cubic nitrogen dioxide was studied in DFT (LDA) (remark: without LO-TO splitting), where its highest-frequency Γ mode without LO–TO splitting equals 1843 cm⁻¹. In experiments on NO2 (Im-3), the highest zone-centre phonon is 1724 cm⁻¹ (Raman).